GGA-PBE run on trigonal C6Si3Ta2W (space group P3m1) finished: ρ_calc = 7.967 g/cm³, mean NN distance = 1.967 Å, lattice parameter a = 3.189 Å, unit-cell edge length c = 16.61 Å, avg. NN distance at the W site (4 neighbors) = 2.064 Å
GGA-PBE run on orthorhombic NbSi4W (space group Cmmm) finished: ρ_calc = 7.585 g/cm³, mean NN distance = 2.662 Å, lattice parameter a = 4.603 Å, unit cell dimension b = 8.037 Å, unit-cell edge length c = 4.605 Å, avg. NN distance at the Nb site (10 neighbors) = 2.666 Å
GGA-PBE run on Ba2SnRuO6 (space group P4/mmm) finished: ρ_calc = 6.964 g/cm³, mean NN distance = 2.217 Å, lattice parameter a = 5.859 Å, unit-cell edge length c = 4.102 Å, avg. NN distance at the Ru site (6 neighbors) = 2.042 Å
GGA-PBE run on orthorhombic AlInNSb (space group Pmm2) finished: ρ_calc = 5.430 g/cm³, mean NN distance = 2.208 Å, lattice parameter a = 3.293 Å, unit cell dimension b = 4.326 Å, unit-cell edge length c = 5.958 Å, avg. NN distance at the N site (4 neighbors) = 2.116 Å
GGA-PBEsol run on Gd2CuO4 (space group I4/mmm) finished: ρ_calc = 8.371 g/cm³, mean NN distance = 2.118 Å, lattice parameter a = 3.858 Å, unit-cell edge length c = 11.78 Å, avg. NN distance at the Gd site (4 neighbors) = 2.260 Å [experimental value: a = 3.892, c = 11.878 Å (295 K, X-ray diffraction)]
GGA-PBEsol run on TlAl (space group Cmmm) finished: ρ_calc = 8.288 g/cm³, mean NN distance = 3.053 Å, lattice parameter a = 3.362 Å, unit cell dimension b = 5.411 Å, unit-cell edge length c = 5.097 Å, avg. NN distance at the Tl site (10 neighbors) = 3.167 Å
GGA-PBE run on trigonal CdSe6Zn5 (space group P3m1) finished: ρ_calc = 5.148 g/cm³, mean NN distance = 2.498 Å, lattice parameter a = 4.095 Å, unit-cell edge length c = 20.28 Å, avg. NN distance at the Se site (4 neighbors) = 2.519 Å
GGA-PBE run on rhombohedral COSc2 (space group R3m) finished: ρ_calc = 3.212 g/cm³, mean NN distance = 2.101 Å, lattice parameter a = 3.553 Å, unit-cell edge length c = 16.73 Å, avg. NN distance at the Sc site (4 neighbors) = 2.148 Å
GGA-PBEsol run on tetragonal Al7Zn (space group P4/mmm) finished: ρ_calc = 3.302 g/cm³, mean NN distance = 2.819 Å, lattice parameter a = 5.665 Å, unit-cell edge length c = 3.984 Å, avg. NN distance at the Zn site (12 neighbors) = 2.821 Å
GGA-PBE run on rhombohedral ordered Mg0.25Cd0.75S0.75Se0.25 (space group R3m) finished: ρ_calc = 4.254 g/cm³, mean NN distance = 2.545 Å, lattice parameter a = 4.203 Å, unit-cell edge length c = 41.08 Å, avg. NN distance at the Cd site (4 neighbors) = 2.597 Å
GGA-PBE run on ZrNbCSi (space group R3m) finished: ρ_calc = 6.139 g/cm³, mean NN distance = 2.361 Å, lattice parameter a = 3.246 Å, unit-cell edge length c = 19.94 Å, avg. NN distance at the Zr site (3 neighbors) = 2.287 Å
rev-vdW-DF2 run on WReS4 (space group P-6m2) finished: ρ_calc = 7.734 g/cm³, mean NN distance = 2.410 Å, lattice parameter a = 3.182 Å, unit-cell edge length c = 12.20 Å, avg. NN distance at the S site (3 neighbors) = 2.410 Å